Calculated properties

Compound	Symmetry	System	Method	Remark	Result	experimental value
GeHf5N8	I-4, No. 82	-	DFT-PBE	doubtful	hole mass (harmonic mean over directions) 1.670 m_e	-
Co4Al3Fe	P4/mmm, No. 123	biaxially strained by +3% in the (100) plane	rev-vdW-DF2	-	calculated band gap 0.00 eV	-
Ga2SeS	P-6m2	-0.5% biaxial strain in the (0001) plane	PET-OMat-S+D3(BJ) (machine-learned potential)	without LO-TO splitting	top optical phonon 341 cm-1	unstrained GaSe0.5S0.5 (alloy, layered hexagonal, P63/mmc): highest zone-centre phonon 340 cm⁻¹ (Raman spectroscopy)
Sn2ZrS6	-	ultrathin sheet	DFT-HSE06	-	calculated smallest direct gap 1.915 eV	-
Sr2GeCrO6	P-3m1, No. 164	-	SevenNet-l3i5 (machine-learned potential)	-	volume 13.1 Å³/atom	-
ceria (CeO2)	Fm-3m, No. 225	+1.5% biaxial strain parallel to (111), zero out-of-plane strain	CHGNet 0.3.0+D3(BJ) (machine-learned potential)	-	energy relative to the unstrained cell 7.329 meV/atom; mean in-plane stress, positive in tension 5.480 GPa	-
CdBe3SSe3	R3m, No. 160	-	DFT (LDA)	-	lowest optical phonon at the zone centre (negative if imaginary) 85.73 cm⁻¹; mean electronic relative permittivity 6.383; long-wavelength refractive index (mean over directions) 2.526; birefringence (extraordinary less ordinary index) -0.009	-
ScNi3	Pm-3m, No. 221	at the lattice parameters of ScPd3	DFT (LDA)	-	net moment 0.10 μB/atom	-
Al2PAs	R3m, No. 160	-3.6% biaxial strain parallel to (11-20), zero out-of-plane strain	PBE0@PBE	-	calculated smallest direct gap 3.393 eV	-
GeSi2	P3m1	-2.4% biaxial strain in the (11-20) plane	GFN1-xTB (tight binding)	-	energy relative to the unstrained cell 13.17 meV/atom; mean in-plane stress, positive in tension -3.851 GPa	-
vacancy-ordered double perovskite Cs2TeCl6	-	+2% biaxial strain parallel to (001), zero out-of-plane strain	DFT-PBEsol	-	energy relative to the unstrained cell 1.296 meV/atom; mean in-plane stress, positive in tension 0.431 GPa	-
HfSn3Se8	P-3m1	-1.2% biaxial strain in the (0001) plane	PBE+D3(BJ)	-	energy relative to the unstrained cell 2.622 meV/atom; mean in-plane stress, positive in tension -1.400 GPa	-